According to vdW-DF2, AuBiO2 (P4mm, No. 99) has a N(E_F) of 0.133 states/eV per atom. At the DFT (r2SCAN) level, a sheet of BiPSeTe2 shows a calculated band gap of 0.77 eV. At the DFT (PBE) level, Al6P3As2Sb (P3m1, No. 156) shows a hole conductivity effective mass (directional harmonic mean) of 0.281 m_e. According to DFT (PBEsol), CdHgSTe (P3m1, No. 156) has a C44 of 10.89 GPa, a Poisson's ratio from the Hill-averaged bulk and shear moduli of 0.375, a longitudinal sound speed in the polycrystalline material of 3.130 km s⁻¹, a transverse sound velocity v_t of the polycrystalline aggregate of 1.398 km s⁻¹ and a Θ_D (elastic) of 151.6 K. At the PET-OMAD-S+D3(BJ) (machine-learned potential) level, SrHfSb2Te2 (P4mm, No. 99) ((100) in-plane biaxial strain of -2.25%) shows a volume of 25.6 Å^3/atom. At the DFT (PBEsol) level, RbCuAlN2 (P-4m2, No. 115) ((001) in-plane biaxial strain of +1%) shows a DOS within ~0.2 eV of E_F of 0.553 states/eV per atom, a spin polarisation near the Fermi level of 22.42 %, a maximum local spin moment of 0.216 μ_B, a strain energy per atom of 1.507 meV/atom and a direction-averaged in-plane stress σ_ip (positive for tension) of 1.317 GPa. At the DFT (PBEsol) level, ordered CoGe0.5Si0.5 (P2_1, No. 4) ([001] axis strained uniaxially by -1.2%) shows a cell parameter a of 4.497 Å, a lattice constant b of 4.490 Å, a c lattice constant of 8.851 Å, a crystal density of 8.123 g/cm³, a mean nearest-neighbor separation of 2.314 Å and a distance from silicon to the closest atom in its first coordination shell of 2.288 Å. At the GW (G0W0 from PBE) level, anatase HfO2 (I41/amd) shows a calculated band gap of 6.29 eV. When HfO2 (phase not stated) is measured, the band gap is 6.0 eV (gate dielectric). At the HSE06@PBE level, gallium mononitride (P6_3/mmc, No. 194) shows a calculated band gap of 2.30 eV. Experiment gives GaN (wurtzite, P63mc) a band gap of 3.44 eV (300 K). According to DFT (LDA), PbBeS2 (P-6m2, No. 187) has a hole conductivity effective mass (directional harmonic mean) of 1.125 m_e. At the DFT (PBEsol) level, TaC (F-43m) shows a formation energy from the elements of -0.07 eV/atom. Experiment gives TaC (Fm-3m) a formation enthalpy of -35 kcal/mol (298 K). At the PET-MAD-S 1.6 (machine-learned potential) level, an isolated sheet of carbon (uniaxial strain of -3% parallel to the shortest primitive vector) (remark: without LO-TO splitting) shows an ω_max(Γ) of 1413 1/cm. According to DFT (PBE), antifluorite dilithium oxide ((111) in-plane biaxial strain of -2%) (remark: without LO-TO splitting) has an ω_max(Γ) of 547 1/cm. As measured, unstrained Li2O (antifluorite, Fm-3m) has a highest zone-centre phonon of 520 cm⁻¹ (powder, Raman spectroscopy). At the DFT (PBE) level, Ga3AlN3Sb (P3m1) shows a DOS within ~0.2 eV of E_F of 0.166 states/eV per atom. According to PBE+U, TlCoRhF6 (P4_2nm, No. 102) has a formation energy from the elements of -1.96 eV/atom. According to PET-MAD-S 1.6 (machine-learned potential), γ-CuI (F-43m) (+2% biaxial strain in the (111) plane) has a strain energy per atom of 5.476 meV/atom and a direction-averaged in-plane stress σ_ip (positive for tension) of 1.583 GPa. According to DFT (PBEsol), ordered Sn0.5Si0.5O2 (Cmmm, No. 65) ((001) in-plane biaxial strain of -0.5%) has a strain energy per atom of 0.845 meV/atom and a direction-averaged in-plane stress σ_ip (positive for tension) of -2.141 GPa. According to DFT (r2SCAN), SnGeSi2O8 (C2) has a volume of 15.1 Å^3/atom. At the DFT (PBE) level, NiAg3In8 (C2) (+1% uniaxial strain along [001]) (remark: doubtful) shows a DOS within ~0.4 eV of E_F of 0.379 states/eV per atom. At the MACE-MPA-0 (machine-learned potential) level, Co5Ag6Cu (P3m1) (-2.4% biaxial strain in the (10-10) plane) shows a volume of 14.4 Å^3/atom. According to DFT (PBE), Sn5Si9 (R3m, No. 160) (+2.4% axial strain along [11-20] at fixed cross-section) has a mean nearest-neighbor separation of 2.485 Å, a distance from silicon to the closest atom in its first coordination shell of 2.360 Å and a d_max from Si to its first coordination shell of 2.641 Å. According to DFT (PBEsol), a sheet of InGa5Te5Se (+1.5% biaxial strain in its plane) (remark: doubtful) has a CBM depth below vacuum of 3.95 eV. At the DFT (PBE) level, La4FeSb9 (C2/m, No. 12) shows a net spin moment of 0.00 Bohr magnetons per atom. At the DFT (PBEsol) level, MgZn2O3 (R3, No. 146) (at a pressure of 5 GPa) shows a relative volume change of -3.345 %. According to DFT (PBEsol), TiSi3C4 (P3m1, No. 156) has a hole conductivity effective mass (directional harmonic mean) of 0.601 m_e. At the MACE-MPA-0 (machine-learned potential) level, Ti3VO6 (R3) (remark: without LO-TO splitting) shows an ω_max(Γ) of 483 1/cm. At the PBE+U level, Cd2FeNiO5 (Ima2, No. 46) shows a maximum local spin moment of 4.220 μ_B. According to Tersoff (force field), 3C-carborundum (F-43m, No. 216) ((111) in-plane biaxial strain of +0.5%) has a volume of 10.2 Å^3/atom. Experiment gives unstrained SiC (F-43m) a volume of 10.35 Å³/atom (diffraction). At the DFT (PBEsol) level, Ba3SrTa2O9 (P-3m1, No. 164) ((11-20) in-plane biaxial strain of -2%) shows a lattice strain Δd/d_0 of the (11-20) planes of 1.544 %. At the EAM (force field) level, CuAl3 (C2/m, No. 12) ([100] axis strained uniaxially by +1.2%) shows a lowest zone-centre optic mode frequency (negative when imaginary) of 148.2 1/cm. At the HSE06@PBE level, Mg2ZnO3 (P-3m1) (-2% biaxial strain in the (0001) plane) shows a calculated band gap of 5.44 eV. According to SevenNet-l3i5 (machine-learned potential), aluminum(III) oxide (R3m, No. 160) ((0001) in-plane biaxial strain of +1.5%) has a strain energy per atom of 6.721 meV/atom and a direction-averaged in-plane stress σ_ip (positive for tension) of 7.470 GPa.